Calculated properties

We ran r2SCAN+U on tetragonal NiTiTeO₆ in P4₂nm and found that its computed minimum direct energy gap is 2.63 eV.

We ran HSE06 on hexagonal delafossite YCuO$_2$ and found that its computed minimum direct energy gap is 4.06 eV.

We ran HSE06 on orthorhombic-I ZrO$_2$ and found that its computed minimum direct energy gap is 5.52 eV. As measured, ZrO2 (monoclinic, P21/c) has a smallest direct gap of 5.3 eV (electron energy loss spectroscopy).

When Ag$_2$Hf(PO$_4$)$_2$ in P$\bar{3}$, No. 147 is calculated with r2SCANh, the computed minimum direct energy gap is 4.45 eV, the computed fundamental gap including spin–orbit effects is 4.29 eV, the calculated density is 5.28 g/cm^3 and the formation energy with respect to competing phases is 46 meV per atom.

When Na3GeTe3 in P21/c is calculated with HSE06, the computed minimum direct energy gap is 2.06 eV.

We ran HSE06 on Ag$_2$BeGeS$_4$ in I$\bar{4}$, No. 82 and found that its computed minimum direct energy gap is 2.66 eV and its computed fundamental gap including spin–orbit effects is 2.65 eV.

When Mg$_3$MnTe$_4$ in P$\bar{4}$m2, No. 115 is calculated with HSE06, the computed minimum direct energy gap is 3.34 eV and the computed fundamental gap including spin–orbit effects is 3.14 eV.

When Ba$_2$CuO$_2$Cl in R$\bar{3}$m, No. 166 is calculated with HSE06, the computed minimum direct energy gap is 3.88 eV and the computed fundamental gap including spin–orbit effects is 3.86 eV.

When Cu$_2$CdS$_2$ in P$\bar{3}$m1, No. 164 is calculated with HSE06, the computed minimum direct energy gap is 1.28 eV and the computed fundamental gap including spin–orbit effects is 0.98 eV.

When Mg$_3$ZnTe$_4$ in P$\bar{4}$3m, No. 215 is calculated with HSE06, the computed minimum direct energy gap is 2.77 eV and the computed fundamental gap including spin–orbit effects is 2.48 eV.

We ran HSE06 on ZnInAsTe in Pmn2$_1$, No. 31 and found that its computed minimum direct energy gap is 1.16 eV and its computed fundamental gap including spin–orbit effects is 0.96 eV.

When Ba$_2$Sc$_2$O$_5$ in Ima2, No. 46 is calculated with HSE06, the computed minimum direct energy gap is 4.19 eV.

We ran HSE06 on Al$_2$GeS in I$\bar{4}$2d, No. 122 and found that its computed minimum direct energy gap is 2.13 eV, its calculated density is 3.00 g/cm^3 and its formation energy with respect to competing phases is 47 meV per atom.

When LaIrO$_3$ in Pnma, No. 62 is calculated with r2SCANh, the computed minimum direct energy gap is 2.00 eV, the calculated density is 9.96 g/cm^3 and the formation energy with respect to competing phases is 36 meV per atom.

When Cu2MgGeSe2S2 in C2 is calculated with HSE06, the computed minimum direct energy gap is 1.62 eV and the computed fundamental gap including spin–orbit effects is 1.58 eV.

When Sr$_2$ZnWO$_6$ in P2$_1$/c, No. 14 is calculated with HSE06, the computed minimum direct energy gap is 4.78 eV and the computed fundamental gap including spin–orbit effects is 4.50 eV.